Calculated properties

Experimentally, Sc3BSn (Pm-3m) has a volume of 19.10 Å³/atom (diffraction). cubic Sc3BSn (space group Pm-3m) was studied in rMS-RPBEl, where its volume per atom equals 20.6 Å3/atom. AgInSeS (space group I212121) was studied in HISS, where its volume per atom equals 26.1 Å3/atom. trigonal SnGeCO6 (space group P312) was studied in PBEsol, where its volume per atom equals 9.0 Å3/atom. Within LDA, Sc2HfPt2 (space group P-3m1) is found to have a volume per atom of 19.5 Å3/atom.